First-principles data

| compound | symmetry | case | experiment | functional | remark | result |
|---|---|---|---|---|---|---|
| monoclinic IrPTe | P21/c | (001) face, d_slab = 12.1 Å | - | DFT (LDA) | - | EA 4.87 eV |
| orthorhombic TiZr3O8 | Cmmm | bismuth atom occupying a zirconium lattice site (site 1 of 2), 1 out of 6 | - | AM05 | doubtful | total magnetic moment per cell 0.414 μB; largest local spin magnetic moment μ_spin 0.081 μB |
| Sc6InS4 | P21/m | neutral Sc interstitial, 44-atom cell | - | DFT-PBEsol | - | N(E) within ~0.4 eV of EF 0.592 states/eV per atom |
| chalcopyrite GaAgS2 | I-42d | phosphorus atom occupying a silver lattice site, 1 out of 10 | undoped GaAgS2 (I-42d): band gap = 2.56 eV | DFT-HSE06 | - | theoretical largest eigenvalue gap in the neighborhood of the Fermi level 1.522 eV; theoretical HOMO-LUMO energy gap ΔEHL 1.522 eV |
| TiF | - | bromine atom occupying a fluorine lattice site in a sheet, 1 out of 18 | - | DFT-PBEsol | - | vacuum work function 4.07 eV |
| rhombohedral IrSr4O6 | R-3c | - | - | DFT-HSE06 | - | theoretical largest eigenvalue gap in the neighborhood of the Fermi level 2.334 eV; theoretical HOMO-LUMO energy gap ΔEHL 1.102 eV; largest local spin magnetic moment μ_spin 0.699 μB |
| VHf2S4Te2 | - | neutral sulfur monovacancy (next to 1 Hf and 2 V) in a sheet, cell size N_atoms = 27 | - | vdW-DF2 | - | vacuum work function 5.24 eV |
| tetragonal Rb2Cs2OAt2 | I4/mmm | - | - | DFT-PBEsol | - | bulk modulus 11 GPa |
| Y2Sc4InN7 | C2/m | neutral Y vacancy, 42-atom cell | - | DFT-HSE06 | - | theoretical largest eigenvalue gap in the neighborhood of the Fermi level 1.974 eV; theoretical HOMO-LUMO energy gap ΔEHL 0.000 eV |
| tetragonal Au4Ca5Ge | P4/mmm | (110) face, d_slab = 10.0 Å | - | DFT-PBEsol | - | vacuum work function 2.93 eV |
| W2MoTe6 | P-6m2 | Nb substituting for Mo, 1 in 4 | - | optB88-vdW | - | theoretical largest eigenvalue gap in the neighborhood of the Fermi level 0.695 eV; theoretical HOMO-LUMO energy gap ΔEHL 0.000 eV |
| MnFe14Ga | Cmmm | neutral Fe vacancy (site 6 of 6), 32-atom cell, from the pure elements | - | MACE-MPA-0 (machine-learned potential) | - | formation energy 1.79 eV |
| rhombohedral ZnNiLa2O6 | R-3 | - | - | DFT-HSE06 | - | theoretical Eg^dir 2.581 eV |
| monoclinic Pd8SbP2 | C2/m | - | - | DFT-PBEsol | - | bulk modulus 181 GPa |
| Co2N | Pnnm | (100) surface, 4.2 Å film | - | WC | - | DOS spin polarization near EF -60.08 %; largest local spin magnetic moment μ_spin 0.554 μB |
| tetragonal Sr4Rb3CsSb4 | I4mm | - | - | DFT-HSE06 | - | mass density 3.632 g/cm³; ⟨dNN⟩ 3.451 Å; a-axis lattice constant 8.045 Å; c lattice constant 17.34 Å; ⟨dNN⟩ for Rb 3.704 Å; ⟨dNN⟩ for Cs 3.757 Å |
| orthorhombic SnSi4C | Imm2 | neutral silicon monovacancy (site 2 of 4), cell size N_atoms = 30 | - | DFT-r2SCAN | - | avg. 1NN radial relaxation around the defect (+ outward, − inward) -0.307 Å; largest displacement magnitude among host-lattice atoms 0.476 Å |
| orthorhombic ZnCa3 | Pnma | - | - | DFT-PBEsol | - | E_form -0.10 eV per atom |
| Zr2Sn3S5Se5 | P3m1 | neutral Se vacancy (site 1 of 5), 45-atom cell, from the pure elements | - | r²SCAN+D3(BJ) | - | formation energy 1.60 eV |
| monoclinic TiLaO3 | C2/m | - | TiLaO3 (Pm-3m): volume = 12.05 Å³/atom (diffraction) | MACE-MPA-0 (machine-learned potential) | - | cell volume per atom 15.3 A^3/atom |
| orthorhombic InTi3O | Cmcm | neutral titanium monovacancy (14-fold site), cell size N_atoms = 30 | - | DFT-r2SCAN | - | avg. 1NN radial relaxation around the defect (+ outward, − inward) 0.018 Å; largest displacement magnitude among host-lattice atoms 0.129 Å |
| rhombohedral Ga2CuPt4La | R-3m | - | - | BEEF-vdW | - | N(E) within ~0.2 eV of EF 0.410 states/eV per atom |
| Hf2Zr2MoWIr2 | P-4m2 | - | - | r²SCAN-L | - | N(E) within ~0.4 eV of EF 0.832 states/eV per atom; alloy formation enthalpy from the F-43m parent compounds HfZrMoIr and HfZrWIr 0.439 meV atom⁻¹ |
| 413 MAX phase AlTi4N3 | - | - | a = 2.99, c = 23.37 Å | DFT-r2SCAN | - | a-axis lattice constant 2.980 Å; c lattice constant 23.41 Å |